Computed values

Q: What does GGA-PBE give for orthorhombic ordered KAuI₁.₅Cl₁.₅ (Fmm2, #42)?
A: The hole mass (harmonic mean over directions) is 0.175 m_e.

Task: estimate the WC result for wurtzite mercury telluride (at 0.5 GPa).
Answer: volume 34.6 Å³ per atom
Experiment gives HgTe (F-43m) at ambient pressure a volume of 33.85 Å³/atom (diffraction).

Q: What does SevenNet-l3i5 (machine-learned potential) give for monoclinic Ga1 Nb1 O8 Rb8 (C2/m, #12)?
A: The volume is 23.3 Å³ per atom.

Task: estimate the GGA-PBE result for cubic Ba2 Nb1 O6 Ti1 (Fm3̄m, #225).
Answer: lowest optical phonon at the zone centre (negative if imaginary) 120.8 cm⁻¹

Task: estimate the GGA-PBE result for SiGe (Pmm2) (+2.4% biaxial strain in the (001) plane, other dimensions held).
Answer: energy relative to the unstrained cell 12.70 meV/atom and mean in-plane stress, positive in tension 3.777 GPa

Task: estimate the SevenNet-l3i5 (machine-learned potential) result for orthorhombic As1 Mg3 P1 (Pmm2, #25).
Answer: bulk modulus 53 GPa

Q: What does LDA give for Ti3V2C2N3 (R3m) (+5.4% shear strain between [0001] and [1-100])?
A: The mean distance to the nearest neighbour is 2.013 Å, the shortest distance from N to its first shell of neighbours is 2.002 Å and the longest distance from N to its first shell of neighbours is 2.149 Å.

Q: What does HSE06+D3(BJ) give for rhombohedral C2 Si1 Ti1 (R3m, #160) (-0.8% uniaxial strain along [0001])?
A: The calculated band gap is 2.08 eV.

Q: What does PET-OMat-S (machine-learned potential) give for YFeS3 (Pm-3m)?
A: The volume is 18.4 Å³ per atom.

Q: What does r²SCAN give for NaBiTi2O6 (C2/m)?
A: The volume is 15.3 Å³ per atom.

Task: estimate the WC result for Cu2ScGaO4 (P-3m1).
Answer: mean electron mass 0.47 electron masses

Q: What does GGA-PBE give for rock-salt tin selenide (-1.2% biaxial strain in the (110) plane)?
A: The lowest optical phonon at the zone centre (negative if imaginary) is -29.32 cm⁻¹.

Q: What does GGA-PBE give for rhombohedral ordered NaTa₀.₅Nb₀.₅O₃ (R3, #146) (-2% biaxial strain in the (0001) plane) (remark: doubtful)?
A: The mean electron mass is 2.56 electron masses.

Q: What does GGA-PBE give for monoclinic ordered Pb₂ZnSe₀.₅Te₂.₅ (Pm, #6) (-0.5% uniaxial strain along [100])?
A: The volume is 34.5 Å³ per atom.

Q: What does GGA-PBE give for Mo2N (P63/mmc)?
A: The energy of formation is -0.30 eV per atom.
In experiments on Mo2N (phase not stated), the formation enthalpy is -19.5 kcal/mol, or -0.2819 eV/atom (298 K).

Q: What does GGA-PBEsol give for trigonal C6 Mo1 Nb3 Ta2 (P3m1, #156)?
A: The volume is 10.8 Å³ per atom.